Calculated properties

Calculations on Ti3Nb3Al2C4 (P-3m1) with PET-OMAD-S (machine-learned potential) yield an average volume per atom of 12.8 Å³ per atom.
Calculations on Lu3AlO6 (Pm) with HSE06@PBE yield a calculated VBM–CBM gap of 3.82 eV.
With SevenNet-l3i5 (machine-learned potential), we obtain for ordered NaMnP$_{0.25}$As$_{0.75}$ (P4mm, #99) (remark: doubtful: it relaxed to a cell whose proportions differ from the given one's by over 8%; without LO-TO splitting) a highest-frequency Γ mode without LO–TO splitting of 330 cm-1.
Calculations on CuAu-ordered Ga2AsSb (P-4m2) with PET-OMat-S (machine-learned potential) yield a bulk modulus of 51 GPa.
With LDA, we obtain for IrInP (F$\bar{4}$3m, #216) a min. optical phonon freq. at Γ (imag. as negative) of 97.76 cm-1.
With r2SCAN, we obtain for WTaSi$_{2}$ (P$\bar{6}$m2, #187) a D(E) averaged from about 0.2 eV below to about 0.2 eV above E$_{F}$ of 0.484 states/eV per atom and an avg. Fermi velocity v$_{F}$ of 4.877 10⁵ m/s.
With PET-OMAD-S (machine-learned potential), we obtain for Nb2AsP (Imm2) an average volume per atom of 16.4 Å³ per atom.
Calculations on Mn$_{4}$VO$_{8}$ (C2/m, #12) with r2SCAN yield a net magnetization of 1.31 Bohr magnetons per atom.
Calculations on BeS2 (Cccm) with PBEsol yield a calculated minimum vertical band gap of 1.095 eV.
With LDA, we obtain for Cd$_{6}$Se$_{5}$Te (R3, #146) (ε = +2% along [0001], all other strain components zero) a stress along the uniaxial loading direction (positive for tension) of 1.724 GPa.
As measured, unstrained AlP (F-43m) has an electronic permittivity of 7.54. Calculations on wurtzite aluminum monophosphide (under uniaxial strain of +3% in the [11$\bar{2}$0] direction) with PBEsol yield a min. optical phonon freq. at Γ (imag. as negative) of 98.54 cm-1 and a direction-averaged optical dielectric constant of 8.434.
Calculations on Si$_{2}$CGe (R3m, #160) ((0001)-plane biaxial strain: +1%) with r2SCAN yield a D(E) averaged from about 0.2 eV below to about 0.2 eV above E$_{F}$ of 0.162 states/eV per atom.
Calculations on Sr$_{2}$MnFeO$_{6}$ (P4/mmm, #123) ((100)-plane biaxial strain: +1.6%) with HSEsol yield a net magnetization of 0.70 Bohr magnetons per atom.
Calculations on GeSb$_{2}$S$_{2}$Te$_{2}$ (R3m, #160) with LDA (remark: doubtful: it includes the strain energy of another functional's geometry) yield an E$_{form}$ of -0.18 eV/atom.
With r2SCAN, we obtain for AlLuTa2O8 (P2) an average volume per atom of 11.3 Å³ per atom.
With PET-MAD-S 1.6 (machine-learned potential), we obtain for ordered In$_{0.5}$Ga$_{0.5}$Sb (P3m1, #156) a single-crystal elastic constant C44 of 20.16 GPa, a Poisson's ratio (Voigt–Reuss–Hill average) of 0.266, an empirical-model Hv of 3.718 GPa, a polycrystalline longitudinal sound velocity of 3.729 km/s, a polycrystalline transverse sound velocity of 2.105 km/s and a θ$_{D}$ from the mean sound velocity of 219.6 K.
Calculations on rhodplumsite (Rh$_{3}$Pb$_{2}$S$_{2}$) ((0001)-plane biaxial strain: +2%) with MACE-MPA-0 (machine-learned potential) yield a strain-induced change in total energy of 7.350 meV atom⁻¹ and a mean in-plane stress (negative in compression) of 2.847 GPa.
Calculations on ordered Sn$_{0.25}$Ge$_{0.25}$Si$_{0.5}$O$_{2}$ (P1, #1) (under uniaxial strain of +1.5% in the [001] direction) with PBE yield an effective mass of electrons of 0.73 mₑ.
Calculations on ordered Mg$_{0.5}$Zn$_{0.5}$S$_{0.5}$Se$_{0.5}$ (P3m1, #156) (under uniaxial strain of +1.6% in the [0001] direction) with PET-OMAD-S (machine-learned potential) yield a strain-induced change in total energy of 1.438 meV atom⁻¹ and a stress along the uniaxial loading direction (positive for tension) of 1.319 GPa.
Calculations on TiMoCo4 (P-6m2) (+3.6% shear strain between [0001] and [1-100]) with EAM (force field) yield a strain-induced change in total energy of 2.409 meV atom⁻¹ and a shear stress τ of 1.632 GPa.
Calculations on Hf$_{2}$Ni$_{2}$Sn (P4/mbm, #127) (under uniaxial strain of -1% in the [001] direction) with PBE yield an average volume per atom of 16.9 Å³ per atom.
When SiO2 (P42/mnm) is measured, the formation enthalpy is -874.4 kJ/mol, or -3.0207 eV/atom (stishovite, 298 K). Calculations on stishovite (silicon(IV) oxide) with PBEsol (remark: doubtful: it includes the strain energy of another functional's geometry) yield an E$_{form}$ of -2.80 eV/atom.
Calculations on ordered CdS$_{0.5}$Se$_{0.25}$Te$_{0.25}$ (Pm, #6) with PBEsol yield a min. optical phonon freq. at Γ (imag. as negative) of 23.77 cm-1.
In the lab, PbCl2 (Pnma) shows a volume of 25.91 Å³/atom (diffraction). With PET-MAD-S 1.6 (machine-learned potential), we obtain for orthorhombic lead dichloride an average volume per atom of 26.8 Å³ per atom.